- Sn2PtGd (space group P4/mmm, No. 123): WC (remark: doubtful) average Fermi velocity 5.641 10⁵ m/s
- BiMn2SrO6 (space group I4mm, No. 107), spins alternating (101) planes: DFT-PBEsol total magnetic moment per atom 0.10 μB per atom
- TaLaO4 (space group P-4m2, No. 115), on the lattice of YTaO4: HSE06@PBE calculated smallest valence-to-conduction band gap at the same k-point 3.822 eV
- AuK2As (space group Cmcm, No. 63), +2% biaxial strain in the (001) plane: HSE06@PBE calculated E_gap 1.54 eV
- SrGa2ZrO6 (space group R32), on the lattice of SrAl2ZrO6: DFT-r2SCAN calculated smallest valence-to-conduction band gap at the same k-point 4.229 eV
- HfYNO2 (space group Pmma, No. 51): DFT-PBEsol E_f -2.67 eV/atom
- GaInS3 (space group R3c, No. 161), +3% biaxial strain in the (0001) plane: PBE0 calculated E_gap 1.61 eV; vs experiment: unstrained GaInS3 (P61): band gap 2.73 eV (imaging spectroscopic ellipsometry)
- ScAgSe2 (space group I41/amd, No. 141), -2% uniaxial strain along [110]: DFT-PBE energy difference ΔE with respect to the unstrained lattice 1.532 meV atom⁻¹, stress along the uniaxial loading direction (positive for tension) -1.069 GPa
- LiNaSO4 (space group P63, No. 173): PBEsol+D3 calculated smallest valence-to-conduction band gap at the same k-point 5.082 eV
- Ta2HfO6 (space group P-3m1, No. 164), on the lattice of HfZr2O6: DFT-PBE average DOS within approximately ±0.2 eV of the Fermi level 0.424 states/eV per atom
- Rh3Fe3AsP2 (space group Pm, No. 6), +0.75% uniaxial strain along [010]: DFT-PBE average volume per atom 13.1 Å^3/atom
- ZrCl4 (space group P2/c, No. 13): PBE+D3(BJ) (remark: doubtful) mean nearest-neighbour distance 2.392 Å